| compound | symmetry | system | method | volume per atom [Å3/atom] | experiment |
|---|---|---|---|---|---|
| rhombohedral NNa2NbO6 | R32 | - | SevenNet-l3i5 (machine-learned potential) | 15.1 | - |
| monoclinic GaN3ScY | Pm | - | MACE-MPA-0 (machine-learned potential) | 12.4 | - |
| rock-salt NbC | Fm-3m | - | revPBE | 11.4 | volume = 11.16 Å³/atom (diffraction) |
| monoclinic Ge4Si3Sn3 | Cm | (11-20) in-plane biaxial strain of +3% | vdW-DF-C09 | 26.9 | - |
| Ge4S3Se | R-3m | - | PET-OMAD-S (machine-learned potential) | 19.6 | - |
| In2GaAlO6 | Cm | - | DFT (PBE) | 12.7 | - |
| TaWCrC | P-3m1 | - | DFT (LDA) | 12.6 | - |
| tetragonal GeHfN8Si4 | I-4 | - | GFN1-xTB (tight binding) | 11.3 | - |